With r2SCAN+D3(BJ), we obtain for CaCs2F6Mg in Fm-3m, #225 a volume per atom of 16.1 Å3/atom.
Calculations on As2BaSr2 in P-3m1, #164 with revPBE0 yield a volume per atom of 37.2 Å3/atom.
Calculations on AlCu2Sn3 in Fmm2, #42 with PBEsol yield a volume per atom of 18.8 Å3/atom.
Calculations on AlPd3 in R-3m, #166 with PBEsol yield a volume per atom of 14.3 Å3/atom.
Calculations on Au2GeHgSSe2Te in P1, #1 with PBEsol yield a volume per atom of 25.0 Å3/atom.
Calculations on CGe3Pb2 in Cm, #8 (at 2 GPa) with HSE06 yield a volume per atom of 23.1 Å3/atom.
Calculations on zinc-blende ZnSe in F-43m with PET-OMAD-S (machine-learned potential) yield a volume per atom of 22.4 Å3/atom. Experiment gives it a volume of 22.76 Å³/atom (diffraction).
With PBEsol, we obtain for Ca5OSb2Te in P4/mmm, #123 a volume per atom of 26.5 Å3/atom.
Calculations on CsRbKSb in F-43m with r2SCAN+D3(BJ) yield a volume per atom of 40.9 Å3/atom.
With PBEsol, we obtain for beta-tellurium trioxide (+0.8% uniaxial strain along [0001]) a volume per atom of 11.8 Å3/atom. Measurements on unstrained TeO3 (R-3c) find a volume of 11.27 Å³/atom (diffraction).
Calculations on CaCdAsH in P63mc (+0.5% uniaxial strain along [11-20]) with B1WC yield a volume per atom of 19.7 Å3/atom.
Calculations on tungstenite (tungsten disulfide) in P6_3/mmc, #194 (-1.5% uniaxial strain along [1-100]) with LDA yield a volume per atom of 16.9 Å3/atom. When unstrained WS2 (P63/mmc) is measured, the volume is 17.68 Å³/atom (diffraction).
With WC, we obtain for PdPt7 in Fm-3m, #225 a volume per atom of 15.1 Å3/atom.
With PBEsol, we obtain for GeMoN4Na2 in I-4, #82 (-0.8% uniaxial strain along [001]) a volume per atom of 14.1 Å3/atom.
With PET-MAD-S 1.6 (machine-learned potential), we obtain for Ca2GeSi3Zn4 in Amm2, #38 a volume per atom of 18.2 Å3/atom.
Calculations on LaAlIn2O6 in R-3 with PBEsol yield a volume per atom of 13.8 Å3/atom.
Calculations on Cu2P in Fm-3m, #225 with LDA yield a volume per atom of 12.8 Å3/atom.
Calculations on Hg3Te4Zn in Amm2, #38 with LDA yield a volume per atom of 34.0 Å3/atom.
With EAM (force field), we obtain for CsCl-type AlPd a volume per atom of 16.1 Å3/atom.
With r2SCAN+D3(BJ), we obtain for HfZrPt2S8 in C2/m a volume per atom of 20.6 Å3/atom.
With PBEsol, we obtain for As2Ru2Sr in I4/mmm, #139 a volume per atom of 19.0 Å3/atom.
Calculations on Ti3Mn2Pd in P4/mmm with SevenNet-0 (machine-learned potential) yield a volume per atom of 14.0 Å3/atom.
With PET-OMat-S (machine-learned potential), we obtain for Cs2LiNaSeTe in I2_12_12_1, #24 a volume per atom of 36.0 Å3/atom.
Calculations on Ba4CuPdO6 in C2/m with PET-OMat-S (machine-learned potential) yield a volume per atom of 17.9 Å3/atom.
Calculations on AsF6InV in P3, #143 with HSE06 yield a volume per atom of 21.7 Å3/atom.
With HSE06, we obtain for Al3As4In in P3m1, #156 a volume per atom of 24.2 Å3/atom.
With PBEsol, we obtain for HgS2Zn in Pmn2_1, #31 a volume per atom of 23.2 Å3/atom.
Calculations on Nb2C in P-3m1 with HSE06 yield a volume per atom of 13.9 Å3/atom.
Calculations on FeSi-type GeRu (-1% uniaxial strain along [111]) with PET-OMat-S (machine-learned potential) yield a volume per atom of 14.6 Å3/atom.
With PET-MAD-S 1.6+D3(BJ) (machine-learned potential), we obtain for Br4RaSr in R-3m, #166 (+1% biaxial strain in the (0001) plane) a volume per atom of 37.0 Å3/atom.
With MS1, we obtain for Ta2Mo3 in R-3m a volume per atom of 16.3 Å3/atom.
Calculations on NScSnTi in P-3m1, #164 with HSE12+SOC yield a volume per atom of 15.4 Å3/atom.